Simulation summary

At the HSE06@PBE level, wurtzite SiGe in P63mc shows a calculated energy gap of 0.93 eV. In the lab, Si0.5Ge0.5 (alloy, amorphous) shows an optical gap of 1.45 eV (film, hydrogenated a-Si,Ge:H, about 50 at.% Ge, glow discharge, Tauc plot).
According to HSE06, NaTaO3 in R3c has a calculated energy gap of 4.07 eV. Measurements on NaTaO3 (orthorhombic, Pnma) find a band gap of 4.1 eV (direct).
According to PBE+D3, the (11-20) surface of Zn2SeTe in R3m (8.3 Å film) has a calculated energy gap of 2.12 eV. In experiments on bulk ZnSe0.5Te0.5 (alloy, F-43m), the band gap is 2.3 eV.
At the r2SCAN+D3(BJ) level, a GaAl2P2As(010) slab in Imm2 (film thickness 3.9 Å) shows a calculated energy gap of 2.32 eV.
According to r²SCAN, a β-tin(IV) nitride(0001) slab (film thickness 8.6 Å) has a calculated energy gap of 0.34 eV. When bulk Sn3N4 (γ, spinel, Fd-3m) is measured, the band gap is 1.55 eV.
According to HSE06, a GaAl4P3Sb2(11-20) slab in R3m (film thickness 8.1 Å) has a calculated energy gap of 1.46 eV.
At the LDA level, an alpha-nickel monosulfide(11-20) slab (film thickness 3.4 Å) shows a calculated energy gap of 0.00 eV. When bulk NiS (hexagonal NiAs-type, low-temperature phase, P63/mmc) is measured, the band gap is 0.15 eV (single crystal, optical reflectivity).
At the PBE0@PBE level, cubic calcium zirconium oxide shows a calculated energy gap of 5.92 eV.